First-principles data

Crystal & Symmetry & Case & lab value & Functional & Result \\
\hline
W$_6$Mo & R$\bar{3}$ & +1.5% biaxial strain in the (0001) plane & - & r2SCAN meta-GGA & unit-cell parameter a 12.05 angstrom; unit-cell parameter c 2.712 angstrom; ρ$_{calc}$ 17.52 g/cm^3; avg. NN distance r$_{NN}$ 2.712 angstrom; d$_{min}$(W–first shell) 2.712 angstrom; longest W–neighbour distance in the first coordination sphere 2.783 angstrom \\
Ta$_2$TiMoC$_2$ & P3m1 & - & - & DFT (PBEsol) & atomic volume 13.0 A^3/atom \\
Zn$_2$TeSe & P3m1 & - & - & Stillinger-Weber (force field) & incompressibility 74 GPa \\
TiV2Sn & I4/mcm & - & - & DFT (PBE) & atomic volume 16.6 A^3/atom \\
nickel oxide & R$\bar{3}$m & - & - & PBE+rVV10L+U & net spin moment 0.00 μB/atom \\
PtZnAl & F$\bar{4}$3m & - & - & MACE-MPA-0 (machine-learned potential) & E$_{form}$ -0.63 eV per atom \\
PbZnI$_4$ & P3m1 & - & - & CHGNet 0.3.0+D3(BJ) (machine-learned potential) & atomic volume 35.6 A^3/atom \\
V$_6$SiAs & Pm$\bar{3}$ & -1% uniaxial strain along [001] & - & DFT (PBE) & atomic volume 13.1 A^3/atom \\
germanium & - & - & volume 22.64 Å³/atom (298 K, diffraction) & DFT (PBE) & atomic volume 24.0 A^3/atom \\
B2 cesium chloride & - & - & volume 35.04 Å³/atom (diffraction) & SevenNet-l3i5 (machine-learned potential) & atomic volume 37.5 A^3/atom \\
InGaN2 & P-4m2 & -1% uniaxial strain along [100] & - & PBE+D3(BJ) & atomic volume 13.6 A^3/atom \\
MgScSe$_2$I & I$\bar{4}$m2 & at 4.5 GPa & - & PET-OMAD-S+D3(BJ) (machine-learned potential) & atomic volume 25.4 A^3/atom \\